Computed values

- ZnTe: PBEsol mean atomic volume 27.9 A^3/atom [experiment: volume 28.22 Å³/atom (diffraction)]
- ZnMgO2(110) surface in P4/mmm, 6.3 Å thick layer: HSE06@PBE calculated Eg^dir 4.433 eV [experiment: ZnMgO2 (alloy, P63mc): band gap 4.5 eV (film)]
- Al2CoMn(110) surface in P4/mmm, 7.9 Å thick layer: r²SCAN DOS within ~0.2 eV of EF 0.452 states/eV per atom, spin polarization near the Fermi level -38.99 %, largest local magnetic moment (spin contribution) 3.409 μB
- Nb2Ta2C3N in P3m1: PBEsol DOS within ~0.4 eV of EF 0.407 states/eV per atom, largest normal-mode wavenumber at the simulation cell's Brillouin-zone center 745.8 1/cm
- TaPO5 in P4/nmm: PBEsol calculated band gap 3.72 eV
- Ge2BiSbTe5 in Cm, (010) surface, 6.1 Å film: PBEsol surface energy per unit area 0.17 J m-2
- BaMgSi in P4/nmm: WC DOS within ~0.2 eV of EF 0.129 states/eV per atom
- 1T-TiSe2, 2D sheet, 3L: LDA cleavage energy Ecl 0.35 J m-2
- IrCoNiCu in Pmm2: PET-OMat-S (machine-learned potential) (remark: without LO-TO splitting) top zone-centre optical mode 252 1/cm
- GaZnAu, (10-10)-oriented slab, film thickness ~12 Å, plane indexed on the ordered lattice: PBEsol unit-cell edge length a 3.285 Å, unit cell dimension b 7.205 Å, average nearest-neighbor distance 2.633 Å, out-of-plane distance between the outermost atoms 10.79 Å
- InTe in R3m, neutral vacancy on the Te sublattice (V(Te)) (site 2 of 2), 28-atom supercell at +1.2% equibiaxial strain parallel to (0001), In-rich growth conditions: LDA (remark: doubtful: it includes the strain energy of another functional's geometry) E_f 1.79 eV
- GeSiO4 in Cmmm, substitutional Bi impurity at the Ge site (Bi(Ge)), 1 out of 4: r²SCAN unit-cell edge length a 6.147 Å, unit cell dimension b 6.312 Å, cell length c 2.860 Å, avg. dopant–NN distance (6 neighbors) 2.118 Å, relative change in volume per atom 8.179 %
- BiTeI in P3m1, 2D sheet, 3L: PBEsol+D3(BJ) (remark: doubtful) valence band maximum below the vacuum level 5.76 eV
- Ti2SrBaO6 in I4mm, neutral vacancy on the Ba sublattice (V(Ba)), vs. pure elements, 40 atoms/cell: PBE E_f 8.37 eV
- CdCaF4 in R-3m, neutral interstitial Cd (Cd(i)), vs. pure elements, 24 atoms/cell: LDA (remark: doubtful: it includes the strain energy of another functional's geometry) E_f 2.50 eV
- WSiC2 in P3m1: PBEsol DOS within ~0.4 eV of EF 0.339 states/eV per atom